| formula | symmetry | case | theory | remark | result | experimental value |
|---|---|---|---|---|---|---|
| rutile TiO$_{2}$ | #136 | neutral native O interstitial (O$_{i}$), supercell of 24 atoms | r2SCAN | - | largest displacement of a host atom 0.850 angstrom | - |
| Al$_{3}$In$_{3}$WO$_{12}$ | #146 | - | PBE0 | doubtful: it includes the strain energy of another functional's geometry | Al$_{6}$WO$_{12}$–In$_{6}$WO$_{12}$ mixing energy (R$\bar{3}$ endmembers as reference) 51.05 meV/atom | - |
| NbSi$_{3}$C$_{4}$ | #160 | - | r²SCAN+rVV10 | doubtful: it includes the strain energy of another functional's geometry | ΔH$_{f}$ -0.14 eV/atom | - |
| NaCrSe2 | - | (11-20) film, about 8 Å thick (on the ordered crystal's own axes) | HSE06 | - | computed E$_{gap}$ 1.09 eV | - |
| ScHf$_{2}$C$_{3}$ | #164 | - | SevenNet-0 (machine-learned potential) | - | volume 12.8 Å3/atom | - |
| marcasite-type OsP$_{2}$(010) slab | #58 | film thickness 8.8 Å | LAK | doubtful: it includes the strain energy of another functional's geometry | surface energy 1.68 J m-2 | - |
| scheelite-type LuVO$_{4}$ | - | - | PET-OMat-S (machine-learned potential) | - | volume 11.6 Å3/atom | LuVO4 (I41/amd): volume 12.80 Å³/atom (298 K, diffraction) |
| B$_{2}$NP(11$\bar{2}$0) slab | #160 | film thickness 8.7 Å | PBE | - | VBM depth below vacuum 4.70 eV | - |
| BN | #42 | - | TPSS | doubtful: it includes the strain energy of another functional's geometry | ΔH$_{f}$ -1.25 eV/atom | BN (hexagonal, P63/mmc): formation enthalpy -60.7 kcal/mol, or -1.32 eV/atom (298 K, combustion calorimetry) |
| Li$_{4}$RhH$_{4}$ | #87 | F-on-H substitution (FH), substitution level 1/16 | PBEsol | - | cell length c 3.987 angstrom; mean shortest interatomic distance from the doping site 1.804 angstrom; ΔV/V (per-atom volumes) 2.570 % | - |
| SiGe | P-6m2 | - | r2SCAN | - | ΔH$_{f}$ 0.03 eV/atom | - |
| fcc Ca(110) slab | #225 | film thickness 13.5 Å | PBE+D3(BJ) | doubtful: it includes the strain energy of another functional's geometry | surface energy 0.67 J m-2 | - |
| alpha-AgAlO$_{2}$(11$\bar{2}$0) slab | - | film thickness 5.8 Å | HSE06@PBE | - | computed E$_{gap}$ 2.84 eV | bulk AgAlO2 (3-layer polytype, R-3m): band gap 3.2 eV (powder, diffuse reflectance) |
| LaHg2 | P6/mmm | under -3% of biaxial strain in the (0001) plane | r2SCAN | - | mean density of states in a window of roughly ±0.4 eV centred on E$_{F}$ 0.736 states/eV per atom | - |
| Li$_{4}$Mg$_{2}$PbSn | #166 | neutral Li antisite on the Sn site (LiSn), supercell of 32 atoms | PBE | - | mean density of states in a window of roughly ±0.4 eV centred on E$_{F}$ 0.271 states/eV per atom | - |
| Ti$_{2}$HfCN$_{2}$ | #139 | Se-on-C substitution (SeC), substitution level 1/5 | r2SCAN | - | unit cell dimension a 3.202 angstrom; cell length c 13.11 angstrom; ⟨d⟩ from the doped site to its 6 NNs 2.468 angstrom; ΔV/V (per-atom volumes) 5.929 % | - |